DFT results

Formula	Symmetry	Method	Formation energy from the elements [eV/atom]	measured
KBaTeBr	R3m	vdW-DF-cx	-1.7	-
Mg5Ga2Pb	I4/mcm	r2SCAN	-0.1	-
strontium zirconium tungsten nitride SrZrWN3	P3m1	PBEsol	-1.1	-
demicheleite-(Br) (bismuth sulfobromide)	Pnma	rev-vdW-DF2	-0.6	formation enthalpy -168.2 kJ/mol (powder, 298 K, decomposition pressure measurements)
actinium chromium sulfide AcCrS3	Imma	r2SCAN+rVV10	-1.8	-
intermetallic ThPtPb	F-43m	r2SCAN	-1.0	-
Ta2MoH2	C2	PBEsol	-0.2	-
chromium niobate (CrNbO4)	Cmmm	r2SCAN	-2.7	-